Ga3AsP2 [P4mm]
functional: DFT-PBE
density: 5.156 g cm⁻³
average nearest-neighbor distance: 2.489 Å
lattice parameter along the a axis: 3.696 Å
unit cell dimension c: 8.159 Å
average distance between Ga and its 6 nearest neighbours: 2.701 Å

triclinic Li2VWO4 [P-1]
functional: DFT-PBEsol
computed band-gap energy: 0.00 eV

B1 HfC(001) surface, 9.3 Å film
functional: DFT-PBEsol
average nearest-neighbor distance: 2.257 Å
vertical distance between the film's topmost and bottommost nuclei: 6.933 Å
minimum nearest-neighbour distance: 2.214 Å

wurtzite HgSe(10-10) surface [P6_3mc], 11.3 Å film
functional: DFT-PBEsol
valence band maximum below the vacuum level: 5.27 eV
lab value: HgSe (F-43m): ionisation energy = 5.8 eV (photoelectric threshold)

orthorhombic MnFe2Ni3(110) surface [Pmmm], 6.1 Å film
functional: DFT-r2SCAN
remark: doubtful: it includes the strain energy of another functional's geometry
surface energy σ: 2.04 J/m2

MoSi3C4 [P3m1], neutral C vacancy (site 3 of 4), 32-atom cell
functional: DFT-PBEsol
N(E) within ~0.4 eV of EF: 0.273 states/eV per atom

tetragonal MnAu2(001) surface [I4/mmm], 17.2 Å film
functional: SevenNet-l3i5 (machine-learned potential)
surface energy σ: 1.08 J/m2

monoclinic CoCu2(110) surface [C2/m], 7.1 Å film
functional: EAM (force field)
surface energy σ: 1.98 J/m2

monoclinic ordered Ge0.25Si0.75(100) surface [C2/m], 12.6 Å film, hydrogen-capped
functional: AM05
computed band-gap energy: 0.80 eV

trigonal Al3P2As [P3m1]
functional: DFT-PBEsol
lattice parameter along the a axis: 3.920 Å
unit cell dimension c: 9.605 Å
density: 2.829 g cm⁻³
average nearest-neighbor distance: 2.384 Å
minimum nearest-neighbour distance: 2.371 Å

cubic Mn [Fm-3m], neutral interstitial manganese, 27-atom cell, from the pure elements
functional: DFT-PBE
remark: doubtful
energy of formation: 4.41 eV

rhombohedral Ti7NbC4 [R3m], chlorine dopant on a carbon site (next to 1 Nb and 5 Ti), 25% Cl
functional: DFT-PBE
unit cell dimension c: 15.32 Å
⟨dNN⟩ (dopant site, 6-fold coordination): 2.370 Å
change in cell volume per atom: 5.561 %

tetragonal zircon BiVO4(110) surface, 5.2 Å film
functional: DFT-PBE
EA: 4.55 eV

α-alane (AlH3), (11-20) slab, 6.6 Å film
functional: DFT-PBE
computed min. direct gap: 2.817 eV
lab value: bulk AlH3 (R-3c): optical gap = 3.72 eV (powder, UV-vis diffuse reflectance absorption edge)

NiAl [Pmmn], (001) surface, 15.3 Å film
functional: EAM (force field)
surface energy σ: 1.70 J/m2

In2PAs [Pmn21], Se substituting for As, 1 in 8
functional: PET-OMat-S (machine-learned potential)
energy of substitution: -0.51 eV